crystal; space group; case; functional; result; measured
CuCo; No. 164; -; PBE; atomic volume 11.4 Å³ per atom; -
HgTeWO6; No. 113; -; PBE; "directionally averaged hole effective mass (harmonic mean) 1.712 mₑ; VRH shear modulus G 19.12 GPa; E_VRH 49.70 GPa; C11 100.0 GPa; C12 58.07 GPa"; -
PbCdCa; No. 189; Ca-site Sc (Sc_Ca), 16.7% Sc; PBEsol; mean density of states in a window of roughly ±0.4 eV centred on E_F 0.308 states/eV per atom; -
Pb4SSeTe2; No. 25; -; HSE06; calculated E_g 0.99 eV; -
beta-AlGaO3; -; -; HSE06@PBE; calculated smallest valence-to-conduction band gap at the same k-point 5.364 eV; AlGaO3 (alloy, R-3c): band gap = 6.45 eV (film, XPS energy-loss onset)
1T-CrTe2; -; nanosheet, 4 layers; revPBE; net spin moment 0.81 μ_B/atom; -
ordered W0.5Mo0.5Al5; No. 149; -; PBEsol; "C33 290.6 GPa; C44 110.1 GPa; Poisson's ratio (Voigt–Reuss–Hill average) 0.190"; -
wurtzite MgO (10-10); No. 186; 8.6 Å film; HSE06; valence band maximum below the vacuum level 6.57 eV; MgO (Fm-3m): ionisation energy = 9.1 eV (UPS)